Simulation summary

r2SCAN+D3(BJ) gives hexagonal GaTe in P6_3/mmc ([1-100] axis strained uniaxially by +2.4%) (remark: without LO-TO splitting) a maximum zone-center phonon frequency (no LO-TO splitting) of 286 cm-1. Experimentally, GaTe (P63/mmc) has a highest zone-centre phonon of 287.1 cm⁻¹ (film, micro-Raman).

BEEF-vdW gives AgF6RbTi in P312 (remark: without LO-TO splitting) a maximum zone-center phonon frequency (no LO-TO splitting) of 553 cm-1.

DFT-HSE06 predicts that Ca3O8Ta2 in R-3m (remark: without LO-TO splitting) has a maximum zone-center phonon frequency (no LO-TO splitting) of 933 cm-1.

HSEsol gives VSi2 in Cmcm (remark: without LO-TO splitting) a maximum zone-center phonon frequency (no LO-TO splitting) of 487 cm-1.